Calculated properties

1. monoclinic GaGe$_2$Si$_{15}$Te$_2$ (C2/m): HSE computed energy gap 0.88 eV
2. tetragonal Hf$_2$CuGe$_2$PS (P4/nmm): r²SCAN computed energy gap 0.00 eV
3. (21-30) hexagonal Rb$_2$Na surface (P6$_3$/mmc): r2SCAN+rVV10 work function 2.11 eV
4. Ta6Ni9Pt2CuCd2 (P4mm): r²SCAN cell volume per atom 14.3 Å^3/atom
5. NiAs-type MgSe: HSE computed direct band gap 3.40 eV, computed SOC-corrected band gap 3.21 eV, density 4.18 g/cc, energy above the lowest-energy combination of other phases 25 meV atom⁻¹ [experiment: MgSe (phase not stated): density = 4.21 g/cm³; MgSe (zinc blende, F-43m): band gap = 4.05 eV (300 K); MgSe (zincblende, F-43m): band gap = 4.0 eV]
6. monoclinic W$_4$Mo$_5$Se$_{20}$S$_{10}$ (C2): r2SCAN with spin-orbit coupling overall uniaxial spin fraction at the conduction band minimum in r²SCAN 99 %, valley splitting at the valence band maximum (r2SCAN) 0.000 meV
7. CuTaO3 (R-3c): GGA-PBEsol computed energy gap 0.77 eV [experiment: band gap = 2.23 eV (powder, diffuse reflectance)]
8. NiRh3Al5O (P-4m2): GGA-PBEsol (remark: the magnetic order is undecided) magnetic moment 0.01 μB/atom
9. (001) tetragonal Fe$_6$CoGe surface (P4/mmm), slab: large: RPBE RPBE adsorption energy of H -0.28 eV, RPBE adsorption energy of N -1.08 eV, DFT-RPBE ΔΔE_ads(H − N) 0.80 eV
10. orthorhombic BaSrCeO$_4$ (Pnma): r²SCAN density 5.88 g/cc, energy above the lowest-energy combination of other phases 52 meV atom⁻¹, cohesive energy of the solid 5.99 eV/atom
11. Ba6RuTe2 (Fm-3m): r2SCAN+rVV10 formation energy -0.69 eV/atom
12. monoclinic NaSr$_4$Y(BO$_3$)$_4$ (P2/m): HSE cell volume per atom 12.5 Å^3/atom